Measurements on ZnS (F-43m) find a band gap of 3.6 eV (sphalerite, at Γ). When zinc-blende ZnS (F-43m) is calculated with HSE06@PBE, the calculated band gap is 3.41 eV.

We ran PBE+U on GdNi2Ga3 (Cmcm) and found that its formation energy is -0.53 eV/atom.

We ran DFT-PBEsol on La2ScAlO6 (I4/m) and found that its calculated band gap is 3.45 eV.

When InGaSe2 (R3m) is calculated with HSE06@PBE, the calculated band gap is 0.97 eV.

We ran DFT-PBE on CuZnSn2O6 (R3) and found that its formation energy is -1.29 eV/atom.

When Ni2Zn2SbAs (P4mm) is calculated with PET-OMat-S (machine-learned potential), the lowest optical phonon at the zone centre (negative if imaginary) is 83.70 cm⁻¹.

We ran DFT (r2SCAN) on WC (P63mc) and found that its density of states within about 0.2 eV of the Fermi level is 0.233 states/eV per atom and its mean Fermi velocity is 3.547 10⁵ m/s.

When HfZr3S8 (Cmmm) is calculated with DFT-PBEsol, the volume is 19.4 Å³/atom.

We ran GLLB-SC on CaO2 (I4/mmm) and found that its hole mass (harmonic mean over directions) is 2.661 m_e.

When MoReS4 (R3m) is calculated with rev-vdW-DF2, the density of states within about 0.2 eV of the Fermi level is 0.672 states/eV per atom.

When CeRhAg2In3 (P-4m2) is calculated with DFT-PBEsol, the net magnetic moment is 0.11 μB/atom.

We ran DFT-PBEsol on SnGe4Se3Te2 (R3m) and found that its lattice constant a is 4.073 Å, its lattice constant c is 51.03 Å, its density is 6.125 g/cm³ and its mean distance to the nearest neighbour is 2.781 Å.

We ran PET-MAD-S 1.6 (machine-learned potential) on HfVSi2 (Pmmm) and found that its lowest optical phonon at the zone centre (negative if imaginary) is -140.3 cm⁻¹.

When K2Ni3Se4O12 (C2/m) is calculated with PBE+U, the formation energy is -1.46 eV/atom.

When Si2GeN4 (P21/m) is calculated with DFT-PBE, the volume is 11.3 Å³/atom.

When Na2WO4 (Fd-3m) (uniaxial strain ∥ [111]: -4.5%, transverse dimensions constant) is calculated with CHGNet 0.3.0 (machine-learned potential), the energy relative to the unstrained cell is 5.816 meV/atom and the uniaxial stress, positive in tension is -2.989 GPa.

We ran PET-MAD-S 1.6 (machine-learned potential) on Si4Ge3Sn (P3m1) and found that its volume is 22.8 Å³/atom.

When AgCu2Sn (Pm) (-1.6% uniaxial strain parallel to [010]) is calculated with DFT (LDA), the volume is 14.8 Å³/atom.

When TiNbSi2 (P4/mmm) is calculated with DFT-PBE (remark: without LO-TO splitting), the highest zone-center phonon frequency is 383 cm-1.

When Li4Sr (P63/mmc) (+2.4% uniaxial strain along [0001]) is calculated with DFT-PBE, the density of states within about 0.4 eV of the Fermi level is 0.639 states/eV per atom, the energy relative to the unstrained cell is 0.750 meV/atom and the uniaxial stress, positive in tension is 0.264 GPa.

When Hf3TiO8 (I-42m) (under 16 GPa pressure) is calculated with PET-OMAD-S+D3(BJ) (machine-learned potential), the volume is 9.8 Å³/atom.

When SnSi3O8 (C2) (on the lattice of GeSi3O8) is calculated with DFT (LDA), the hole mass (harmonic mean over directions) is 2.259 m_e.

We ran DFT-PBEsol on Sc3InN4 (C2/m) (C2/m-ordered, unlike-pair fraction 46%) and found that its volume is 11.6 Å³/atom.

When PbZnO2 (P4mm) (-1.2% uniaxial strain along [110]) is calculated with DFT (LDA), the calculated smallest direct gap is 1.777 eV.

We ran DFT-PBEsol on CaAl2Ge2 (P-3m1) and found that its density of states within about 0.2 eV of the Fermi level is 0.122 states/eV per atom, its Drude plasma energy (mean over directions) is 2.022 eV, its resistivity times mean free path, ρλ (mean over directions) is 63.71 10⁻¹⁶ Ω m², its resistivity times mean free path, ρλ (in the basal plane) is 54.95 10⁻¹⁶ Ω m² and its resistivity times mean free path, ρλ (along c) is 93.50 10⁻¹⁶ Ω m².

When Hg2STe (P3m1) (fixed Cd2STe cell) is calculated with PET-MAD-S 1.6+D3(BJ) (machine-learned potential), the bulk modulus is 53 GPa.

When PdNi6AgIn4 (Pmm2) ((001) biaxial strain, ε∥ = +2.25%, ε⊥ = 0) is calculated with DFT-PBE, the density of states within about 0.4 eV of the Fermi level is 0.790 states/eV per atom, the energy relative to the unstrained cell is 11.97 meV/atom and the mean in-plane stress, positive in tension is 4.656 GPa.

We ran EAM (force field) on WMoCo6 (P4/mmm) and found that its lowest optical phonon at the zone centre (negative if imaginary) is 108.3 cm⁻¹.

As measured, unstrained GaSe (P63/mmc) has a smallest direct gap of 1.97 eV (powder, diffuse reflectance). When β-GaSe (P63/mmc) ((0001) biaxial strain, ε∥ = +1.6%, ε⊥ = 0) is calculated with DFT (LDA), the calculated smallest direct gap is 0.321 eV.

We ran DFT (LDA) on Ta3VO8 (P2/m) and found that its net magnetic moment is 0.21 μB/atom.

We ran AM05 on AuZn (R-3m) and found that its density of states within about 0.2 eV of the Fermi level is 0.298 states/eV per atom and its energy relative to the P63/mmc structure is -43.62 meV/atom.

We ran DFT-PBEsol on Ta5HfC3Si3 (Cm) ((001)-plane biaxial strain: -2%) and found that its volume is 13.6 Å³/atom.